formula & space group & experiment & method & result \\
\hline
YB4 & #127 & volume = 10.16 Å³/atom (diffraction) & DFT-LDA & cell volume per atom 9.8 Å^3/atom \\
BeCd2SSe2 & Imm2 & - & DFT (PBE) & lowest optical phonon frequency at Γ (imaginary shown as negative) 44.42 cm⁻¹ \\